Calculated properties

| formula | space group | functional | remark | result | measured |
|---|---|---|---|---|---|
| orthorhombic K2WF7 | C222_1, #20 | r²SCAN+U | the magnetic order is undecided | maximum on-site magnetic moment 0.47 μ_B; J_s 0.06 T; FM stabilisation energy against the most favourable competing order 0.0 meV per magnetic atom | - |
| orthorhombic Cs2CrSe2 | Ibam, #72 | PBE | - | volume 37.1 Å³/atom | - |
| ZrIrB | Pmma | r2SCAN | - | ρ 12.08 g/cm3; crystal binding energy relative to isolated atoms 7.24 eV/atom; density of states at the Fermi level 0.314 per eV per atom | - |
| trigonal lead fluoride | P-3m1, #164 | PBE | - | volume 16.0 Å³/atom | PbF2 (Fm-3m): volume 17.38 Å³/atom (diffraction) |